Computed values

formula; symmetry; case; theory; V/N [A^3/atom]; experimental value
RbNbP2O8; C2/m; -; r2SCAN; 15.8; -
CuNb4Te8; #216; -; PET-OMat-S (machine-learned potential); 26.6; -
Cs2KAgF6; Fm-3m; -; MS-B86bl; 21.6; volume 19.31 Å³/atom (diffraction)
C2H8FNOGe; #2; at 4.5 GPa; r²SCAN+D3(BJ); 7.6; -